{"formula": "SiGe", "sg": "Pmma", "case": "-2.4% uniaxial strain along [001]", "xc": "DFT-HSE06", "calculated minimum vertical band gap [eV]": 0.972}
{"formula": "monoclinic AlSc2Y3N6", "sg": "#10", "xc": "DFT-r2SCAN", "calculated minimum vertical band gap [eV]": 0.659}
{"formula": "PbPtHfO4", "sg": "I4mm", "xc": "HSE06@PBE", "calculated minimum vertical band gap [eV]": 1.901}
{"formula": "monoclinic SnCdO3", "sg": "#12", "case": "uniaxial [010] strain of +2.4%", "lab value": "unstrained SnCdO3 (Pnma): band gap 3.0 eV (powder)", "xc": "HSE06@PBE", "calculated minimum vertical band gap [eV]": 2.252}
{"formula": "hexagonal ordered AlSe0.5S0.5", "sg": "#187", "case": "under biaxial strain of +2.25% in the (0001) plane, other dimensions fixed", "xc": "HSE06@PBE", "calculated minimum vertical band gap [eV]": 2.788}
{"formula": "trigonal MgCd2SeTe2", "sg": "#156", "xc": "PBE0@PBE", "calculated minimum vertical band gap [eV]": 1.859}
{"formula": "monoclinic ordered GaP0.5As0.5", "sg": "#8", "case": "under biaxial strain of -3% in the (100) plane, other dimensions fixed", "lab value": "GaP0.5As0.5 (alloy, F-43m): smallest direct gap 2.04 eV (polycrystal, 1e+17 carriers per cm³, 300 K, electroreflectance)", "xc": "HSE06@PBE", "calculated minimum vertical band gap [eV]": 2.081}
{"formula": "hexagonal SiO2", "sg": "#180", "lab value": "SiO2 (P42/mnm): optical gap 8.75 eV (single crystal, 290 K, optical absorption threshold)", "xc": "B3LYP", "calculated minimum vertical band gap [eV]": 7.956}
{"formula": "tetragonal Ca4AsBiO", "sg": "#107", "xc": "DFT (LDA)", "calculated minimum vertical band gap [eV]": 1.123}
{"formula": "monoclinic Al2InBN4", "sg": "#6", "xc": "DFT-r2SCAN", "calculated minimum vertical band gap [eV]": 2.638}
{"formula": "h-BN", "sg": "#194", "lab value": "BN (hexagonal (layered), P63/mmc): smallest direct gap 6.42 eV (film, 300 K, photocurrent excitation spectroscopy)", "xc": "rSCAN", "calculated minimum vertical band gap [eV]": 4.095}
{"formula": "tetragonal Pb2NaCsBr6", "sg": "#123", "xc": "HSE06@PBE", "calculated minimum vertical band gap [eV]": 2.144}
{"formula": "LuNbO4", "sg": "Cmmm", "xc": "HSE06@PBE", "calculated minimum vertical band gap [eV]": 4.429}
{"formula": "trigonal ordered In0.5Al0.5N", "sg": "#156", "lab value": "In0.5Al0.5N (alloy, wurtzite, P63mc): optical gap 2.56 eV (film, sputtered on sapphire, degenerate n-type 10^20-10^21 cm-3, Burstein-Moss shifted)", "xc": "HSEsol", "calculated minimum vertical band gap [eV]": 1.687}
{"formula": "rhombohedral Sb3AsSe3", "sg": "#160", "case": "uniaxial [1-100] strain of +2.4%", "xc": "PBE+D3(BJ)", "calculated minimum vertical band gap [eV]": 1.208}
{"formula": "tetragonal Ti2PbSrO6", "sg": "#123", "case": "lattice parameters set to SrPbSn2O6 values", "xc": "DFT-PBEsol", "calculated minimum vertical band gap [eV]": 1.692}
{"formula": "WSSe", "case": "nanosheet, biaxially strained in plane by +2%", "xc": "DFT-HSE06", "calculated minimum vertical band gap [eV]": 1.894}
{"formula": "cubic ordered AlAs0.25P0.75", "sg": "#215", "case": "under biaxial strain of +0.75% in the (111) plane", "xc": "GW (G0W0@PBE)", "calculated minimum vertical band gap [eV]": 1.873}
{"formula": "HfSi2N4", "sg": "R3m", "case": "-3% biaxial strain in the (11-20) plane", "xc": "GLLB-SC", "calculated minimum vertical band gap [eV]": 4.209}
{"formula": "trigonal ordered GaTe0.25Se0.75", "sg": "#156", "case": "[1-100]–[0001] shear strain: +1.5%", "xc": "DFT (LDA)", "calculated minimum vertical band gap [eV]": 0.247}
{"formula": "monoclinic Ti3SiO8", "sg": "#10", "case": "under biaxial strain of -1.2% in the (001) plane", "xc": "LAK", "calculated minimum vertical band gap [eV]": 2.142}
{"formula": "GaAlN2", "sg": "Cm", "case": "-1.2% biaxial strain in the (001) plane", "xc": "HSE06@PBE", "calculated minimum vertical band gap [eV]": 4.107}
{"formula": "trigonal InScYN3", "sg": "#156", "case": "uniaxial [0001] strain of -2%", "xc": "DFT-HSE06", "calculated minimum vertical band gap [eV]": 3.184}
{"formula": "cubic GeSnO3", "sg": "#221", "xc": "TASK", "calculated minimum vertical band gap [eV]": 3.276}